Simulation summary

Crystal & Symmetry & Case & Method & Cell volume per atom [Å³ per atom] & lab value \\
\hline
orthorhombic BeCdTe$_{2}$ & Pna2$_{1}$ & - & r2SCAN+rVV10 & 28 & - \\
Ba7Pt5 & C2/m & - & r²SCAN & 35 & - \\
tetragonal AlGa$_{2}$As$_{3}$ & I$\bar{4}$m2 & - & r2SCAN+rVV10 & 23 & - \\
monoclinic NbIn$_{11}$La$_{6}$O$_{28}$ & C2 & - & r²SCAN & 15 & - \\
monoclinic NiTeO$_{4}$ & P2/c & - & r2SCAN+U & 11 & - \\
monoclinic In$_{3}$PdSr$_{2}$ & Cm & - & r²SCAN & 28 & - \\
triclinic NiAsO$_{3}$ & P1 & - & r²SCAN & 12 & - \\
monoclinic V$_{4}$Mn$_{5}$O$_{12}$ & C2/c & - & r2SCAN+U & 11 & - \\
orthorhombic RhNbSb & Pnma & - & r²SCAN & 18 & - \\
tetragonal CrLi$_{2}$F$_{6}$ & P4$_{2}$/mnm & - & r2SCAN+U & 10 & CrLi2F6 (P21/c): volume = 10.38 Å³/atom (diffraction) \\
orthorhombic LaCa$_{3}$Ge$_{2}$ & Pmc2$_{1}$ & - & GGA-PBEsol & 28 & - \\
orthorhombic GaZnSr$_{3}$ & Cmcm & - & r2SCAN+rVV10 & 33 & - \\
orthorhombic CuAsTe & Pnma & - & vdW-DF3-opt2 & 25 & - \\
orthorhombic Mo$_{3}$Y$_{2}$Ge$_{4}$ & Pnma & - & r²SCAN & 18 & - \\
monoclinic AgGeSiP$_{3}$ & Cm & - & r2SCANh & 20 & - \\
orthorhombic GaCoFe$_{14}$ & Cmmm & - & r²SCAN & 12 & - \\
MnCoSi4 & I4/m & - & r²SCAN & 13 & - \\
orthorhombic Pd$_{2}$YSi & Pnma & - & r²SCAN & 18 & - \\
GGG (Ga$_{5}$Gd$_{3}$O$_{12}$) & - & - & r²SCAN & 12 & volume = 11.87 Å³/atom (diffraction) \\
rhombohedral Zr$_{4}$BaS$_{8}$ & R$\bar{3}$m & - & r²SCAN & 27 & - \\
rhombohedral ordered Ba$_{0.5}$Sr$_{0.5}$O & R$\bar{3}$m & - & r2SCANh & 19 & - \\
VO$_{2}$(M1) & P2$_{1}$/c & - & r²SCAN & 10 & volume = 9.79 Å³/atom (diffraction) \\
orthorhombic GaZr$_{3}$O & Cmcm & - & r²SCAN & 17 & - \\
Ca3SnF2 & Pnma & - & r²SCAN & 23 & - \\
trigonal Bi$_{2}$Sr$_{2}$S$_{5}$ & P$\bar{3}$m1 & - & r2SCAN+rVV10 & 27 & - \\
hexagonal GaVTiN & P6$_{3}$mc & spin-unpolarized & r²SCAN & 12 & - \\
monoclinic MoLaO$_{4}$ & C2/c & - & r2SCAN+rVV10 & 14 & - \\
trigonal Sc$_{3}$SiTe$_{2}$ & P$\bar{3}$m1 & - & r²SCAN & 24 & - \\
monoclinic ZrHf$_{5}$N$_{3}$ & C2/m & - & r²SCAN & 15 & - \\
orthorhombic RuRb$_{2}$O$_{4}$ & Pnma & - & r²SCAN & 20 & - \\
monoclinic MnMgAg$_{2}$O$_{4}$ & P2/m & - & r²SCAN & 12 & - \\
Zr3Ru & I-42m & - & r²SCAN & 21 & - \\